First-principles data

| formula | space group | case | functional | result | measured |
|---|---|---|---|---|---|
| CoNiB2 | Amm2 | +3% biaxial strain in the (001) plane | DFT-PBEsol | DOS within ~0.2 eV of EF 0.537 states/eV per atom; mean Fermi speed 3.142 10⁵ m/s; ΔE vs. the undeformed cell 19.65 meV/atom | - |
| MgZn2O3 (magnesium zinc oxide) | Cmc21 | - | HSE06@PBE | calculated minimum vertical band gap 3.234 eV | MgZn2O3 (alloy, P63mc): band gap 3.99 eV (film, optical transmission) |
| TiTaNbN3 (titanium tantalum niobium nitride) | C2/m | - | rSCAN | DOS within ~0.4 eV of EF 0.424 states/eV per atom | - |
| ZrGeO4 | Cmmm | - | GW (G0W0@PBE) | calculated minimum vertical band gap 2.816 eV | - |